DFT results

- BaGaGeH (P3m1): PBE lowest optical phonon at the zone centre (negative if imaginary) 95.17 cm⁻¹
- AsB₃O₆ (C2), +3% strain along [001], no Poisson relaxation: LDA hole mass (harmonic mean over directions) 2.970 m_e, energy relative to the unstrained cell 5.267 meV/atom, uniaxial stress, positive in tension 5.749 GPa
- Hg₂AsCl (R3m): revPBE density of states within about 0.2 eV of the Fermi level 0.160 states/eV per atom
- Si6Ge5C (Cm), +5.4% shear strain between [001] and [010]: r2SCAN energy relative to the unstrained cell 13.53 meV/atom, shear stress 4.210 GPa
- cubic BaTiO3 (Pm-3m): PET-OMat-S (machine-learned potential) (remark: without LO-TO splitting) top optical phonon 452 cm-1; vs measured: BaTiO3 (tetragonal perovskite, P4mm): highest zone-centre phonon 520 cm⁻¹ (powder, 300 K, Raman spectroscopy)
- Mo₄Se₅S₃ (Cm): GFN1-xTB (tight binding) hole mass (harmonic mean over directions) 1.269 m_e
- LaAl2Ge2 (P-3m1), +0.75% biaxial strain in the (0001) plane: PBEsol (remark: without LO-TO splitting) top optical phonon 287 cm-1
- Co₉MoTaTi (P4mm): PBEsol volume 11 Å³/atom
- MoW₂S₄Se₂, 2D form: PBEsol mean electron mass 0.46 m_e
- Ni: r2SCAN volume 11 Å³/atom; vs measured: volume 10.94 Å³/atom (293 K, diffraction)
- cubic Co₃O₄, uniaxially strained by +0.75% along [001]: PBE (remark: doubtful) volume 9 Å³/atom; vs measured: unstrained Co3O4 (Fd-3m): volume 9.43 Å³/atom (301 K, diffraction)
- molysite (FeCl₃), uniaxially strained by +3% along [11-20]: rVV10 (remark: not the ground state) largest spin moment on one atom 3.807 μB, energy relative to the unstrained cell 2.463 meV/atom, uniaxial stress, positive in tension 1.108 GPa; vs measured: unstrained FeCl3 (R-3): ordered moment 4.3 μB (for Fe, 4.2 K, neutron diffraction)
- rock salt InN: PBE volume 13 Å³/atom; vs measured: InN (P63mc): volume 15.39 Å³/atom (diffraction)
- Ta5MoC6 (C2/m): LDA density of states within about 0.4 eV of the Fermi level 0.352 states/eV per atom
- VWN₂ (P-3m1): SevenNet-0 (machine-learned potential) volume 10 Å³/atom
- Zr₂BiKO₆ (Pmm2): MACE-MPA-0 (machine-learned potential) energy of formation -2.7 eV/atom